First-principles data

formula  symmetry  system  functional  remark  result  measured
hafnium zirconium sulfide HfZrS$_4$  P$\bar{4}$m2  -  r2SCAN meta-GGA  doubtful  ε$_∞$ (isotropic average) 10.83  -
Mo2S3Se  P3m1  +1% uniaxial strain along [11-20], other dimensions held  PBE+D3(BJ)  doubtful  ε$_∞$ (isotropic average) 13.29; directionally averaged long-wavelength refractive index 3.646  -
Al5InSb6  P31m  +2% biaxial strain in the (0001) plane  DFT-LDA  doubtful  ε$_∞$ (isotropic average) 12.65; directionally averaged long-wavelength refractive index 3.557  -
zinc-blende silicon carbide  -  -  DFT (PBEsol)  -  ε$_∞$ (isotropic average) 7.041; directionally averaged long-wavelength refractive index 2.654; linear birefringence (e-ray index minus o-ray index) 0.000  electronic permittivity 6.52 (3C, 300 K), refractive index 2.6916 (3C, at 498 nm); SiC (phase not stated): size of the birefringence 0.043 (visible)
Ba2 Cl1 P1  R$\bar{3}$m  -  PBE+D3(BJ)  doubtful  ε$_∞$ (isotropic average) 5.688; directionally averaged long-wavelength refractive index 2.385  -
gallium nitride  P6$_3$/mmc  -  r2SCAN meta-GGA  -  ε$_∞$ (isotropic average) 7.795  GaN (wurtzite, P63mc): electronic permittivity 5.35 (high-frequency)
InAlN2  P3m1  +1% biaxial strain in the (11-20) plane  DFT (PBEsol)  doubtful  ε$_∞$ (isotropic average) 6.532  -
STO  Amm2  -  DFT (PBEsol)  -  ε$_∞$ (isotropic average) 6.234; directionally averaged long-wavelength refractive index 2.497  SrTiO3 (cubic perovskite, Pm-3m): electronic permittivity 5.1 (single crystal, ellipsometry); SrTiO3 (phase not stated): refractive index 2.38 (4.2 to 300 K)
ScInN2  P4/mmm  -  DFT (PBEsol)  doubtful  ε$_∞$ (isotropic average) 10.99  -
wurtzite ZnO  P63mc  -  DFT (PBEsol)  doubtful  ε$_∞$ (isotropic average) 5.634; directionally averaged long-wavelength refractive index 2.374  electronic permittivity 3.72 (wurtzite, low temperature), refractive index 2.01 (average index)
sodium bismuth sulfide  R$\bar{3}$m  at 4.5 GPa  r2SCAN+D3(BJ)-ATM  -  ε$_∞$ (isotropic average) 7.892  -
β-Si3N4  P63/m  started as P63/m  DFT (PBE)  -  ε$_∞$ (isotropic average) 4.247  electronic permittivity 4
rock-salt lithium bromide  Fm$\bar{3}$m  -  DFT-LDA  -  ε$_∞$ (isotropic average) 3.693; directionally averaged long-wavelength refractive index 1.922; linear birefringence (e-ray index minus o-ray index) 0.000  electronic permittivity 3.16, refractive index 1.78 (rocksalt, single crystal)
hexagonal zinc selenide  -  -  DFT (PBE)  doubtful  ε$_∞$ (isotropic average) 7.214; directionally averaged long-wavelength refractive index 2.686  ZnSe (F-43m): electronic permittivity 5.7, refractive index 2.44 (at 2000 nm, 298 K)
zinc-blende cadmium sulphide  -  -1.5% biaxial strain in the (110) plane  DFT (PBEsol)  doubtful  ε$_∞$ (isotropic average) 6.433; directionally averaged long-wavelength refractive index 2.536  unstrained CdS (hawleyite, F-43m): refractive index 2.5 (at 589 nm); unstrained CdS (zincblende, F-43m): electronic permittivity 5.27
Ba2ScTaO6  P4/mmm  +1.5% uniaxial strain along [100], other dimensions held  DFT (PBEsol)  doubtful  ε$_∞$ (isotropic average) 5.160; directionally averaged long-wavelength refractive index 2.272  -
lanthanum oxyiodide  P4/nmm  -  PBE+D3  -  ε$_∞$ (isotropic average) 4.994; directionally averaged long-wavelength refractive index 2.235; linear birefringence (e-ray index minus o-ray index) -0.123  -
altaite (lead telluride)  -  +0.5% biaxial strain in the (001) plane  DFT (PBEsol)  doubtful  ε$_∞$ (isotropic average) 29.82; directionally averaged long-wavelength refractive index 5.460  unstrained PbTe (Fm-3m): electronic permittivity 32.8 (low temperature), refractive index 5.5 (infrared, over 3.5-40 um)
indium copper gallium oxide InCu$_2$GaO$_4$  P$\bar{3}$m1  -  DFT (PBEsol)  doubtful  ε$_∞$ (isotropic average) 5.724; directionally averaged long-wavelength refractive index 2.393  -
titanium dioxide  P6$_2$22  +3% shear strain between [1-100] and [11-20]  DFT (PBEsol)  -  ε$_∞$ (isotropic average) 3.666; directionally averaged long-wavelength refractive index 1.915  unstrained TiO2 (phase not stated): refractive index 2.7 (in the visible); unstrained TiO2 (rutile, P42/mnm): electronic permittivity 7.37 (weighted mean over directions)
Janus SnSSe  -  +3.6% uniaxial strain along [11-20], other dimensions held  PBE+D3(BJ)  doubtful  ε$_∞$ (isotropic average) 10.22; directionally averaged long-wavelength refractive index 3.197  -
As1 Ga6 P5  P3m1  +4.5% shear strain between [0001] and [1-100]  DFT (PBEsol)  doubtful  ε$_∞$ (isotropic average) 10.82; directionally averaged long-wavelength refractive index 3.289  -
tantalum niobium nitride TaNbN$_2$  Imm2  -  DFT (PBEsol)  doubtful  ε$_∞$ (isotropic average) 22.78; directionally averaged long-wavelength refractive index 4.773  -
Al4 As1 P1 Sb2  Pm  at 3 GPa  DFT (PBE)  doubtful  ε$_∞$ (isotropic average) 10.51; directionally averaged long-wavelength refractive index 3.242  -
Hg1 Pb1 Se1 Te1  P6$_3$mc  +1.6% biaxial strain in the (0001) plane  PBE+D3(BJ)  doubtful  ε$_∞$ (isotropic average) 13.34; directionally averaged long-wavelength refractive index 3.652  -
Y$_2$CdS$_4$ thiospinel  -  +0.5% biaxial strain in the (001) plane  DFT (PBEsol)  doubtful  ε$_∞$ (isotropic average) 6.445; directionally averaged long-wavelength refractive index 2.539  -
zinc telluride  F$\bar{4}$3m  -  DFT (PBEsol)  doubtful  ε$_∞$ (isotropic average) 9.154; directionally averaged long-wavelength refractive index 3.026  electronic permittivity 7.3 (zincblende), refractive index 2.719 (cubic, at 2000 nm)
3C-aluminum nitride  -  at 3 GPa  DFT (PBE)  -  ε$_∞$ (isotropic average) 4.595  AlN (zinc blende, F-43m) at ambient pressure: electronic permittivity 4.2
barium cadmium phosphide BaCd$_2$P$_2$  P$\bar{3}$m1  +0.8% biaxial strain in the (0001) plane  DFT (PBE)  doubtful  ε$_∞$ (isotropic average) 13.05; directionally averaged long-wavelength refractive index 3.612  -
Ge1 O4 Sn1  Cmmm  -  DFT (PBE)  doubtful  ε$_∞$ (isotropic average) 4.869  -
Cd4 S3 Se1  P$\bar{4}$3m  -  DFT (PBEsol)  doubtful  ε$_∞$ (isotropic average) 6.957; directionally averaged long-wavelength refractive index 2.638  CdSe0.25S0.75 (alloy, P63mc): refractive index 2.32 (film, transmission)
S3 Sb1 Tl3  R3m  -  DFT (PBEsol)  doubtful  ε$_∞$ (isotropic average) 11.64; directionally averaged long-wavelength refractive index 3.412  -